Calculated properties

We ran PET-OMat-S (machine-learned potential) on Fe5Al3 [Cmmm] (remark: without LO-TO splitting) and found that its top optical phonon is 389 cm⁻¹. When Ni₈As₂P [C2/m, monoclinic] is calculated with MACE-MPA-0 (machine-learned potential) (remark: without LO-TO splitting), the top optical phonon is 372 cm⁻¹. In the lab, unstrained LiN3 (C2/m) shows a highest zone-centre phonon of 2092 cm⁻¹ (infrared-active asymmetric azide stretch). We ran PBEsol on the lithium nitride LiN₃ [R3̄m, rhombohedral] (+1.12% shear strain between [0001] and [1-100]) (remark: without LO-TO splitting) and found that its top optical phonon is 2277 cm⁻¹. We ran HSE06+D3(BJ) on C7H5IO2 [P21] (remark: without LO-TO splitting) and found that its top optical phonon is 3288 cm⁻¹. We ran vdW-DF-C09 on Al₄AsSb₃ [I4̄2m, tetragonal] (remark: without LO-TO splitting) and found that its top optical phonon is 350 cm⁻¹. We ran r²SCAN on the nickel silicide NiSi₂ [Fm3̄m, cubic] (+1.5% biaxial strain in the (001) plane) (remark: without LO-TO splitting) and found that its top optical phonon is 356 cm⁻¹. We ran SevenNet-l3i5 (machine-learned potential) on the nickel tin phosphide Ni₅SnP [P4/mmm, tetragonal] (remark: without LO-TO splitting) and found that its top optical phonon is 354 cm⁻¹. We ran PET-OMat-S (machine-learned potential) on Mn₄Fe₂InGa intermetallic [Pmmm, orthorhombic] (remark: without LO-TO splitting) and found that its top optical phonon is 290 cm⁻¹. We ran PET-MAD-S 1.6 (machine-learned potential) on In₇GaP₅Sb₃ [R3m, rhombohedral] (remark: without LO-TO splitting) and found that its top optical phonon is 340 cm⁻¹. When Fe2Cr3O12 [P21/c] is calculated with PBEsol (remark: not the ground state; without LO-TO splitting), the top optical phonon is 993 cm⁻¹. We ran PBEsol on MgTlO₆Br [P312, trigonal] (remark: without LO-TO splitting) and found that its top optical phonon is 609 cm⁻¹. When C₉H₇As₃ [P1̄, triclinic] (at 1 GPa) is calculated with r2SCAN+D3(BJ) (remark: without LO-TO splitting), the top optical phonon is 3210 cm⁻¹.